orthorhombic Ba₄Cu₂Sc₂O₉ [Fmmm] | DFT-r2SCAN | atomic volume: 16.0 Å³ per atom
rhombohedral K₂LiAlH₆ [R3̄m] | DFT-r2SCAN | atomic volume: 12.1 Å³ per atom
InNbF5 [Imma] | r²SCAN+rVV10 | atomic volume: 17.9 Å³ per atom
Ta2Co [I4/mcm] | DFT-r2SCAN | atomic volume: 15.3 Å³ per atom [expt.: volume 15.49 Å³/atom (diffraction)]
triclinic Sr₄Cr₃O₉ [P1] | r²SCAN+U | atomic volume: 13.1 Å³ per atom [expt.: Sr4Cr3O9 (P3): volume 13.14 Å³/atom (diffraction)]
ZrSi2 [Cmcm] | DFT-r2SCAN | atomic volume: 16.8 Å³ per atom [expt.: volume 16.79 Å³/atom (diffraction)]
hexagonal LuCuO₂ [P6₃/mmc] | DFT-r2SCAN | atomic volume: 14.5 Å³ per atom
monoclinic Zn₂Ge₃O₈ [C2/m] | DFT-r2SCAN | atomic volume: 10.3 Å³ per atom [expt.: Zn2Ge3O8 (P4332): volume 10.65 Å³/atom (diffraction)]
trigonal La₃MnGa₅O₁₄ [P321] | r²SCAN+U | atomic volume: 12.9 Å³ per atom
monoclinic Ho₃SbO₃ [C2/m] | DFT-r2SCAN | atomic volume: 18.1 Å³ per atom [expt.: volume 18.28 Å³/atom (293 K, diffraction)]
monoclinic Pb₃(AsO₄)₂ [P2₁/c] | DFT-r2SCAN | atomic volume: 15.4 Å³ per atom [expt.: volume 15.04 Å³/atom (diffraction)]
monoclinic NaYNiWO₆ [P2₁] | r²SCAN+U | atomic volume: 11.3 Å³ per atom [expt.: volume 11.32 Å³/atom (300 K, diffraction)]